{"formula": "orthorhombic Pt2Ge3", "sg": "Pnma", "xc": "OFR2", "average volume per atom [Å^3/atom]": 17.4}
{"formula": "orthorhombic SrTa2O6", "sg": "Pnma", "xc": "r2SCAN+rVV10", "average volume per atom [Å^3/atom]": 13.0, "lab value": "volume = 13.12 Å³/atom (diffraction)"}
{"formula": "rhombohedral Li3CuF6", "sg": "R-3", "xc": "r2SCAN+U+rVV10", "average volume per atom [Å^3/atom]": 9.8}
{"formula": "orthorhombic TlSO3F", "sg": "Pnma", "xc": "HSE", "average volume per atom [Å^3/atom]": 17.6}
{"formula": "CuAu-ordered Ga2AsP", "sg": "P-4m2", "xc": "HSE", "average volume per atom [Å^3/atom]": 21.6}
{"formula": "cubic Sc2ZrAg", "sg": "Fm-3m", "xc": "r²SCAN", "average volume per atom [Å^3/atom]": 21.6}
{"formula": "chalcopyrite BeSnAs2", "xc": "r²SCAN", "average volume per atom [Å^3/atom]": 22.3}
{"formula": "VFe2Be", "sg": "Fm-3m", "xc": "r²SCAN", "average volume per atom [Å^3/atom]": 10.2}
{"formula": "hexagonal Sn6GeO8", "sg": "P63mc", "xc": "r²SCAN", "average volume per atom [Å^3/atom]": 19.3}
{"formula": "cubic Hf4Os7Ge6", "sg": "Im-3m", "xc": "r²SCAN", "average volume per atom [Å^3/atom]": 15.8}
{"formula": "hexagonal Y2InS", "sg": "P63/mmc", "xc": "r²SCAN", "average volume per atom [Å^3/atom]": 25.2}
{"formula": "Cs2ZnOs(CN)6", "sg": "Fm-3m", "xc": "r²SCAN", "average volume per atom [Å^3/atom]": 18.7}
{"formula": "hexagonal Tl2ZrGe3O9", "sg": "P63/m", "xc": "HSE", "average volume per atom [Å^3/atom]": 15.9}
{"formula": "La4IrAg", "sg": "F-43m", "xc": "r²SCAN", "average volume per atom [Å^3/atom]": 29.7}
{"formula": "zinc-blende SnC", "sg": "F-43m", "xc": "r2SCAN+rVV10", "average volume per atom [Å^3/atom]": 16.0}
{"formula": "Ba24Sr7MnO32", "sg": "R3m", "xc": "r²SCAN", "average volume per atom [Å^3/atom]": 20.4}
{"formula": "YNiAg", "sg": "Pmma", "xc": "r²SCAN", "average volume per atom [Å^3/atom]": 19.9}
{"formula": "Al", "sg": "Fm-3m", "xc": "r²SCAN", "average volume per atom [Å^3/atom]": 16.0, "lab value": "volume = 16.60 Å³/atom (diffraction)"}
{"formula": "tetragonal MgPd5Bi", "sg": "P4/mmm", "xc": "r²SCAN", "average volume per atom [Å^3/atom]": 17.4}
{"formula": "tetragonal Ba3Hf2O7", "sg": "I4/mmm", "xc": "r2SCAN+rVV10", "average volume per atom [Å^3/atom]": 15.7}
{"formula": "B2 ScAg", "case": "NSP calculation", "xc": "r²SCAN", "average volume per atom [Å^3/atom]": 19.9, "lab value": "ScAg (Pm-3m): volume = 19.86 Å³/atom (diffraction)"}
{"formula": "TaNi3Ir4", "sg": "I4/mmm", "xc": "r²SCAN", "average volume per atom [Å^3/atom]": 13.3}
{"formula": "LaMn2Ge2", "sg": "I4/mmm", "xc": "r²SCAN", "average volume per atom [Å^3/atom]": 19.8}
{"formula": "tetragonal Ag2HgO2", "sg": "P43212", "xc": "r²SCAN", "average volume per atom [Å^3/atom]": 16.2, "lab value": "volume = 16.05 Å³/atom (diffraction)"}